compound; space group; system; method; remark; result; observed
Zr₃TiN; Pm3̄m, no. 221; -; r²SCAN+D3(BJ); -; "density of states within about 0.2 eV of the Fermi level 0.965 states/eV per atom; Drude plasma energy (mean over directions) 4.107 eV; resistivity times mean free path, ρλ (mean over directions) 10.14 10⁻¹⁶ Ω m²"; -
cubic BaFeO₃; -; biaxial ε_∥ = +1.2%, (111) plane; HISS; -; volume 12 Å³ per atom; unstrained BaFeO3 (R3m): volume = 13.08 Å³/atom (293 K, diffraction)
TiSnS₃Te; P3m1, no. 156; -; LDA; -; density of states within about 0.2 eV of the Fermi level 0.612 states/eV per atom; -
Be2GeTiP4; I-4; -; PBEsol; -; lowest optical phonon at the zone centre (negative if imaginary) 111.7 cm⁻¹; -
CrB3; R-3m; -; HSE06; -; volume 8 Å³ per atom; -
HfZr3S3Se5; P3m1; -; rVV10; doubtful: the gap is so narrow that the bands may be inverted; electron effective mass 0.54 electron masses; -
ZrHfS₃Te; P3m1, no. 156; -; rVV10; -; "elastic constant C33 38.62 GPa; elastic constant C44 6.02 GPa; Poisson's ratio (Hill average) 0.285"; -
Mg₃Cd₃S₄Se₂; P4mm, no. 99; -; PET-OMat-S (machine-learned potential); -; volume 20 Å³ per atom; -